Within GGA-PBEsol, Y7Co5Ni12 [P-3m1] is found to have a volume per atom of 14 Å³ per atom. the PaMn2GaGe(1 1 0) surface [I4mm] was studied in r²SCAN, where its work function equals 3.9 eV. Within r2SCAN+U+rVV10, Mn2Sn2O5 [Pc] is found to have a maximum on-site magnetic moment of 4.09 μ_B, a Js of 0.00 T and a magnetic energy difference ΔE = E_other − EFM (lowest-energy other order) of -70 meV per magnetic atom. Within r2SCAN+U, LiCu3Mn5O12 [I212121] is found to have a ρ of 5.15 g/cm^3 and an energy relative to competing phases of 16 meV atom⁻¹. Within r2SCAN+U, IrVO3 [P-31m] (remark: the magnetic order is undecided) is found to have a maximum on-site magnetic moment of 0.84 μ_B, a Js of 0.12 T and an absolute value of the spin polarization at EF of 71 %. Within r²SCAN, Bi2CrMoO6 [R3] is found to have a maximum on-site magnetic moment of 2.43 μ_B, a Js of 0.00 T and a magnetic energy difference ΔE = E_other − EFM (lowest-energy other order) of -22 meV per magnetic atom. Within r²SCAN, RbRa4B3N6 [Im-3m] is found to have a net magnetization of 0.0 Bohr magnetons per atom. BaLa2Mn3N6 [C2] was studied in r²SCAN, where its volume per atom equals 15 Å³ per atom. LuCo [Pm-3m] was studied in r²SCAN, where its ρ equals 10.95 g/cm^3, its energy relative to competing phases equals -49 meV atom⁻¹, its cohesive energy per atom equals 4.70 eV/atom and its N(EF) equals 0.32 per eV per atom. Measurements on Al2O3 (corundum, R-3c) find a bulk modulus of 254 GPa (polycrystal, 298 K). Within r²SCAN, Al2O3 [P61] is found to have a bulk modulus B of 90 GPa. Within r²SCAN, TaIr12In3B2 [R3m] is found to have a shear modulus of 133 GPa and a modulus of elasticity of 345 GPa. Within r2SCAN+rVV10, AgAuF2 [C2/m] is found to have a formation energy from the elements of -0.9 eV/atom. ZnInHfN3 [R3m] was studied in r²SCAN, where its formation energy from the elements equals -0.7 eV/atom. Within r2SCAN+U+rVV10, Ga2TiO4Se [I222] is found to have a maximum on-site magnetic moment of 0.64 μ_B, a Js of 0.00 T and a magnetic energy difference ΔE = E_other − EFM (lowest-energy other order) of -9 meV per magnetic atom. Ca2HfH8 [P-3m1] was studied in r²SCAN, where its net magnetization equals 0.0 Bohr magnetons per atom. Mn3WN4 [I-42m] was studied in r²SCAN, where its net magnetization equals 0.0 Bohr magnetons per atom. Within r²SCAN, Ti2TaN2 [I4/mmm] is found to have a computed electronic band gap of 0.0 eV. Within r²SCAN, Ba4ScCrRu2O12 [P4/mmm] is found to have a shear modulus of 103 GPa and a modulus of elasticity of 256 GPa. the MnFe6In3GaTiO18(11-20) surface [P312] was studied in r2SCAN+U, where its surface energy per unit area equals 1.1 J/m². Within r²SCAN, SrTa2H7 [I41md] is found to have a ρ of 8.37 g/cm^3, an energy relative to competing phases of 32 meV atom⁻¹, a cohesive energy per atom of 3.73 eV/atom and a N(EF) of 0.17 per eV per atom. NiSnSb2S6 [Pmn21] was studied in r2SCAN+rVV10, where its formation energy from the elements equals -0.4 eV/atom. the RhVTe2(0 0 1) surface [P21/m] was studied in r2SCAN+rVV10, where its work function equals 4.8 eV. In the lab, NiS2 (Pa-3) shows a volume of 15.32 Å³/atom (295 K, diffraction). Within r²SCAN, pyrite-type nickel disulfide is found to have a volume per atom of 15 Å³ per atom. Al4GeC2 [C2/m] was studied in r²SCAN, where its formation energy from the elements equals 0.0 eV/atom.